Simulation summary

With MACE-MPA-0 (machine-learned potential), we obtain for Y6NbO12 (R-3, no. 148) a single-crystal elastic constant C44 of 61.10 GPa, a VRH Poisson's ratio of 0.306, an aggregate compressional wave velocity VP of 6.665 km s⁻¹, a polycrystalline shear wave velocity of 3.523 km s⁻¹ and an elastic Debye temperature θD of 486.5 K. Calculations on VMo3Cu4Al4 (I4mm, no. 107) (at 16 gigapascals) with MACE-MPA-0 (machine-learned potential) yield a lowest ω_opt(Γ) (< 0 if imaginary) of -35.89 cm-1. Calculations on Hg2Pb2AsP2Sb (C2, no. 5) with DFT-r2SCAN yield a lowest ω_opt(Γ) (< 0 if imaginary) of 25.02 cm-1. With DFT-r2SCAN, we obtain for Hf2CuH2 (I4/mmm) (on the lattice of Hf2PdH2) a density of states within about 0.2 eV of the Fermi energy of 0.606 states/eV per atom, a direction-averaged Drude plasma frequency of 4.220 eV, an intraband plasma energy for polarisation parallel to the basal plane of 4.266 eV, a Drude plasma frequency for light polarized along c of 4.127 eV, a directionally averaged resistivity–mean free path product of 10.63 10⁻¹⁶ Ω m² and a ρλ perpendicular to the c-axis of 9.950 10⁻¹⁶ Ω m². Calculations on MgGe2O5 (Cmcm) with DFT-HSE06 yield a calculated lowest direct band-gap energy E_dir of 4.566 eV. With DFT-r2SCAN, we obtain for stannite Cu2CdGeTe4 a formation energy from the elements of -0.23 eV per atom. With DFT (LDA), we obtain for NaAgBr2 (R-3m) an atomic volume of 22.9 Å3/atom. With MS-PBEl, we obtain for iron monoaluminide (FeAl) (Imma, no. 74) (biaxial ε∥ = +3%, (001) plane) (remark: doubtful: it relaxed to a cell whose proportions differ from the given one's by over 8%) a density of states within about 0.2 eV of the Fermi energy of 0.567 states/eV per atom, an average band velocity magnitude at EF of 3.939 10⁵ m/s, a spin polarization near the Fermi level of -37.75 %, a maximum spin magnetic moment on a single atom of 2.204 μB, a total energy per atom referenced to zero strain of 22.02 meV/atom and an avg. in-plane stress (+ = tension) of 8.678 GPa. In experiments on unstrained FeAl (Pm-3m), the ordered moment is 0 μB (for Fe).